First-principles data

compound & space group & case & functional & remark & result & expt. \\
\hline
YCuCr$_3$O$_8$ & P3m1 & - & PBE+U & - & ΔE$_f$ -2.24 eV per atom & - \\
zinc-blende CdS & F-43m & +2% biaxial strain in the (001) plane & PBE+D4 & doubtful & average high-frequency dielectric constant 6.300; directionally averaged long-wavelength refractive index 2.510 & unstrained CdS (hawleyite, F-43m): refractive index 2.5 (at 589 nm); unstrained CdS (zincblende, F-43m): electronic permittivity 5.27 \\
Ga$_6$PN$_5$ & P31m & (0001) biaxial strain, ε = +1% & GFN1-xTB (tight binding) & - & strain-induced change in total energy 1.738 meV/atom; average in-plane normal stress (+ tensile, − compressive) 1.879 GPa & - \\
barium hexaboride & Pm-3m & - & GGA-PBE & - & lowest zone-center optical phonon frequency (negative if imaginary) 184.1 cm-1 & - \\
ordered CdS$_{0.6}$Se$_{0.4}$ & R3m & uniaxial [0001] strain of +0.75% & GGA-PBEsol & - & hole eff. mass (directional harmonic avg.) 0.242 m_e; strain-induced change in total energy 0.233 meV/atom; axial stress under uniaxial loading (tensile positive) 0.486 GPa & - \\
alpha-titanium sesquioxide & - & - & GGA-PBEsol & - & V/N 10.2 Å^3/atom & volume 10.53 Å³/atom (diffraction) \\
MgGeZn$_2$O$_4$ & Cm & - & LDA & doubtful: it includes the strain energy of another functional's geometry & ΔE$_f$ -1.73 eV per atom & - \\
ordered Cd$_{0.8}$Zn$_{0.2}$Te & Cm & (001) biaxial strain, ε = -1% & Stillinger-Weber (force field) & - & strain-induced change in total energy 1.507 meV/atom; average in-plane normal stress (+ tensile, − compressive) -0.744 GPa & - \\
YGaTe$_2$H$_2$ & Pmm2 & - & GGA-PBEsol & - & unit cell dimension a 3.461 Å; b-axis lattice constant 4.191 Å; c 7.876 Å; density ρ 6.045 g cm⁻³; average nearest-neighbor distance 2.303 Å & - \\
ZrSiC$_2$ & P3m1 & - & r²SCAN & - & calculated band gap 0.85 eV & - \\
GeSc2Se2Te2 & I-4m2 & - & GGA-PBEsol & doubtful: the gap is so narrow that the bands may be inverted & electron effective mass 0.44 m_e & - \\
Sr2Hg4TlIn & R-3m & -1.2% uniaxial strain along [0001] & GGA-PBEsol & - & V/N 26.0 Å^3/atom & - \\